Calculated properties

When BaCu5Si3(010) surface (#63) is calculated with r²SCAN, the work function Φ is 3.2 eV.
When Ba7Ga3 (#186) is calculated with r2SCAN+rVV10, the largest atomic magnetic moment is 0.41 μ_B, the saturation magnetization is 0.07 T and the absolute DOS spin polarization at EF is 67 %.
We ran r2SCAN+rVV10 on Hg4SnSe6 (#21) and found that its density is 7.25 g cm⁻³, its E_compound − E_competing phases is 29 meV atom⁻¹ and its cohesive energy Ec is 2.31 eV atom⁻¹.
When bcc Fr (spin-restricted) is calculated with r2SCAN+rVV10, the enthalpy of formation is 0.0 eV atom⁻¹.
We ran r²SCAN on Re3Co(10-11) surface (#166) and found that its surface formation energy is 3.3 J/m2.
When NaAuIn3Bi (#63) is calculated with r²SCAN, the enthalpy of formation is -0.2 eV atom⁻¹.
We ran HSE on La2Zn2O5 (#62) and found that its calculated lowest direct bandgap is 3.40 eV.
When TaPd2 (I4/mmm) is calculated with r²SCAN, the magnetic moment per atom is 0.0 μB per atom.
We ran vdW-DF-cx on WMoTe4 (#6) and found that its enthalpy of formation is -0.2 eV atom⁻¹.
When SrGa2Se4 (#66) is calculated with HSE, the calculated lowest direct bandgap is 2.88 eV and the bandgap calculated with spin–orbit coupling (SOC) is 2.73 eV.
We ran r2SCAN+rVV10 on CuInSe2 (#10) and found that its V/N is 24 Å³ per atom. When CuInSe2 (I-42d) is measured, the volume is 24.29 Å³/atom (diffraction).
We ran r²SCAN on Sr3VO4(AsO4) (#146) and found that its bulk modulus B is 90 GPa.